First-principles data

| Compound | Space group | System | Functional | Remark | Result | experiment |
|---|---|---|---|---|---|---|
| ScCu3Se3 | R-3 | +1.5% biaxial strain in the (0001) plane | DFT-r2SCAN | - | hole mass (harmonic mean over directions) 0.339 m_e; energy relative to the unstrained cell 3.230 meV/atom; mean in-plane stress, positive in tension 1.942 GPa | - |
| bismuth-V | - | - | PET-OMAD-S (machine-learned potential) | - | shear modulus (Hill average) 8.19 GPa; Young's modulus (Hill average) 23.46 GPa; elastic constant C11 60.11 GPa; elastic constant C12 57.09 GPa; elastic constant C44 20.63 GPa; Poisson's ratio (Hill average) 0.433 | Bi (R-3m): Young's modulus 31.4 GPa (293 K); Bi (rhombohedral, R-3m): shear modulus 12.4 GPa; Bi (α-As type, R-3m): Poisson's ratio 0.33 |
| trigonal Hf$_{2}$Se$_{3}$Te | P-3m1, No. 164 | - | PBE+D3(BJ) | - | energy of formation -1.20 eV/atom | - |
| ScBiSb$_{2}$Te$_{6}$ | - | 2D form | DFT-r2SCAN | - | lattice constant a 4.274 Å; lattice constant b 7.498 Å; mean distance to the nearest neighbour 2.960 Å; height between the outermost atoms 7.350 Å | - |
| hexagonal HfSiC$_{2}$ | P6$_{3}$mc, No. 186 | - | HSE06@PBE | - | theoretical smallest direct gap 1.916 eV | - |
| tetragonal TiCoNiSi$_{6}$ | I4mm, No. 107 | +4.5% [100] uniaxial strain | CHGNet 0.3.0 (machine-learned potential) | - | volume 14.2 Å³/atom | - |
| hexagonal potassium nonachlorodimolybdate(III) (K$_{3}$Mo$_{2}$Cl$_{9}$) | P6$_{3}$/mmc, No. 194 | +2.4% equibiaxial strain in (0001) | DFT-PBE | - | largest spin moment on one atom 1.613 μB; energy relative to the unstrained cell 1.769 meV/atom; mean in-plane stress, positive in tension 0.539 GPa | - |
| tetragonal HfTiSe$_{4}$ | I-4m2, No. 119 | - | DFT-r2SCAN | doubtful | density of states within about 0.2 eV of the Fermi level 0.113 states/eV per atom | - |
| tetragonal strontium plumbate (SrPbO$_{3}$) | I4/mcm, No. 140 | - | SevenNet-0 (machine-learned potential) | - | lowest optical phonon at the zone centre (negative if imaginary) -124.4 cm⁻¹ | - |
| Fe5Co4Pd | P4/mmm | - | DFT-PBEsol | - | net moment 2.10 μB/atom | - |
| monoclinic Cd$_{8}$S$_{4}$Se$_{3}$Te | Pm, No. 6 | +1% [001] uniaxial strain | MACE-MPA-0+D3(BJ) (machine-learned potential) | - | energy relative to the unstrained cell 0.411 meV/atom; uniaxial stress, positive in tension 0.476 GPa | - |
| VSiC2 | P63mc | - | PET-OMat-S (machine-learned potential) | without LO-TO splitting | top optical phonon 759 cm-1 | - |
| rutile FeF2 | P42/mnm | on the lattice of ZnF2 | DFT-PBE | - | theoretical band gap 0.00 eV | - |
| trigonal ZrTa$_{2}$NbN$_{4}$ | P3m1, No. 156 | - | rev-vdW-DF2 | doubtful: it includes the strain energy of another functional's geometry | energy of formation -1.00 eV/atom | - |
| tetragonal lithium nitride hydride (Li$_{4}$NH) | I4$_{1}$/a, No. 88 | - | DFT-PBE | - | hole mass (harmonic mean over directions) 2.511 m_e | - |
| D022 VNi$_{3}$ | - | at 1.5 GPa | MEAM (force field) | - | volume 11.9 Å³/atom | VNi3 (I4/mmm) at ambient pressure: volume 11.31 Å³/atom (diffraction) |
| monoclinic ZrTiSi$_{4}$ | C2/m, No. 12 | +1% equibiaxial strain in (010) | DFT (LDA) | - | density of states within about 0.4 eV of the Fermi level 0.316 states/eV per atom | - |
| rhombohedral sodium ferrite (NaFeO$_{2}$) | R-3m, No. 166 | - | DFT (LDA) | - | density of states within about 0.2 eV of the Fermi level 0.867 states/eV per atom; mean Fermi velocity 0.515 10⁵ m/s; spin polarisation near the Fermi level -100 %; largest spin moment on one atom 0.848 μB | NaFeO2 (β, Pna21): ordered moment 4.2 μB (for Fe, 290 K) |
| hexagonal tungsten carbide (WC) | P6$_{3}$mc, No. 186 | - | DFT-PBEsol | - | density 13.15 g/cm³; mean distance to the nearest neighbour 1.973 Å; lattice constant a 3.090 Å; lattice constant c 5.981 Å; mean distance from the C site to its 4 nearest neighbours 2.034 Å | WC (P-6m2): density 15.8 g/cm³ (297 K, approximate) |
| rhombohedral Ga$_{3}$AlSb$_{3}$As | R3m, No. 160 | - | MACE-MPA-0 (machine-learned potential) | - | lowest optical phonon at the zone centre (negative if imaginary) 39.06 cm⁻¹ | - |
| trigonal Al$_{2}$PSb | P3m1, No. 156 | at 3 GPa | DFT (LDA) | - | lowest optical phonon at the zone centre (negative if imaginary) 56.76 cm⁻¹ | - |
| SnPtSSe3 | Pm | - | rev-vdW-DF2 | - | theoretical smallest direct gap 0.458 eV | - |
| W2Si3Ge | Amm2 | +1.6% biaxial strain in the (001) plane | DFT-r2SCAN | - | density of states within about 0.2 eV of the Fermi level 0.089 states/eV per atom; energy relative to the unstrained cell 10.72 meV/atom; mean in-plane stress, positive in tension 7.617 GPa | - |
| hexagonal ScMn$_{6}$GaSn$_{5}$ | P-6m2, No. 187 | - | DFT-PBE | - | volume 17.0 Å³/atom | - |